Computed values

1. SrVO3 (space group P21/m), (010) surface, 5.9 Å film: r²SCAN total magnetic moment per atom 0.2 Bohr magnetons per atom
2. MgPtIn₄ (space group I4/mcm), aluminum dopant on a platinum site, 1 in 4: HSE06 density of states within about 0.4 eV of the Fermi energy 0.257 states/eV per atom
3. Ba2CdWO6 (space group I4/m), Sr substituting for Ba, 1 in 6: LAK (remark: doubtful: it includes the strain energy of another functional's geometry) substitutional energy 0.3 eV
4. ZrPt₅As (space group P4/mmm), silicon dopant on an arsenic site, 1 in 4: PBEsol density of states within about 0.4 eV of the Fermi energy 0.392 states/eV per atom
5. tetragonal trizinc diphosphide: r²SCAN unit-cell edge length a 8.036 Å, unit cell dimension c 11.32 Å [expt.: a = 8.079, c = 11.397 Å (diffraction)]
6. Zr₅Si₃ (space group Fmmm), germanium dopant on a silicon site (9-fold site), 1 in 12: MS1 (remark: doubtful: it includes the strain energy of another functional's geometry) substitutional energy -0.1 eV
7. Zr2Ni2P3 (space group P-1), Fe substituting for Ni (site 1 of 2), 1 in 8: BEEF-vdW (remark: doubtful: it includes the strain energy of another functional's geometry) substitutional energy 0.4 eV
8. Hf₃NbAl₂(10-10) slab (space group P-3m1), 8.3 Å film: r²SCAN density of states within about 0.2 eV of the Fermi energy 0.851 states/eV per atom
9. TiPd2 (space group I4/mmm), Li substituting for Pd, 1 in 18: HSE06 density of states within about 0.4 eV of the Fermi energy 0.421 states/eV per atom
10. Nb2AlC MAX phase (space group P63/mmc), Hg substituting for Al, 1 in 8: r²SCAN (remark: doubtful) substitutional energy 1.2 eV
11. Fe3Ge (space group Pm-3m), Ag substituting for Ge, 25% Ag: AM05 density of states within about 0.4 eV of the Fermi energy 0.684 states/eV per atom, spin polarisation near the Fermi level -40.88 %, total magnetic moment per cell 27.42 μ_B, largest on-site spin moment 2.315 μ_B
12. Au5Ag2In3 (space group C2/c), (001) surface, 5.2 Å film: HSE06 (remark: doubtful) density of states within about 0.2 eV of the Fermi energy 0.274 states/eV per atom
13. Li₂Ba₂SbBi (space group P-6m2): LDA m_e* 0.33 m_e
14. Ag2CrO2 (space group P-3m1), neutral Ag-on-Cr antisite, 35-atom cell, from the pure elements: r²SCAN ΔE_f 6.7 eV
15. SrCrF₄ (space group I4/mcm): PBEsol largest on-site spin moment 3.161 μ_B
16. CrGe₂F₆ (space group P-1), nanosheet, 1 layer: LDA+U largest on-site spin moment 3.118 μ_B
17. CuAgAl₂Te₄ (space group I-4): PBEsol Θ_D (elastic) 217.4 K
18. CsLiCd₃O₄ (space group Cm), neutral oxygen vacancy defect (site 3 of 4), 27-atom cell, from the pure elements: PBEsol ΔE_f 3.0 eV
19. Au₅Ag₄Al (space group P4/mmm): PBEsol E_form -0.1 eV/atom
20. Au2In3 (space group P-3m1), Ag substituting for Au, 25% Ag: r2SCAN+SOC density of states within about 0.4 eV of the Fermi energy 0.347 states/eV per atom
21. copper(II) molybdate-III, antimony dopant on a copper site, 1 in 4: PBEsol+U (remark: not the ground state) calculated largest gap near E_F 0.456 eV, calculated electronic gap between occupied and empty levels 0.456 eV
22. Cd₇S₃Se₂Te₂ (space group Imm2), bromine dopant on a tellurium site, 1 in 4: HSE06 substitutional energy 0.5 eV
23. Cs₂SrSn₂S₄(110) slab (space group C2/m), 7.9 Å film: r²SCAN ionization potential (IP) 4.2 eV
24. VRh₂Pt (space group Ama2), neutral rhodium vacancy defect (next to 2 Pt, 6 Rh and 4 V), 32-atom cell: vdW-DF3-opt2 density of states within about 0.4 eV of the Fermi energy 0.854 states/eV per atom